DFT results

* delafossite InAgO$_{2}$ (space group R$\bar{3}$m, no. 166), [1$\bar{1}$00], [11$\bar{2}$0] shear strain component = +3.38%: HSE12s calculated minimum vertical band gap 2.782 eV; vs experiment: unstrained InAgO2 (3-layer polytype, R-3m): smallest direct gap = 3.0 eV (powder, diffuse reflectance)
* trigonal Ti$_{2}$CoPd$_{2}$Si$_{4}$ (space group P$\bar{3}$m1, no. 164), uniaxially strained by +1.6% along [11$\bar{2}$0]: r2SCAN mean density of states in a window of roughly ±0.2 eV centred on E$_{F}$ 0.594 states/eV per atom, strain-induced change in total energy 1.709 meV atom⁻¹, applied uniaxial stress (σ > 0 for tension) 2.110 GPa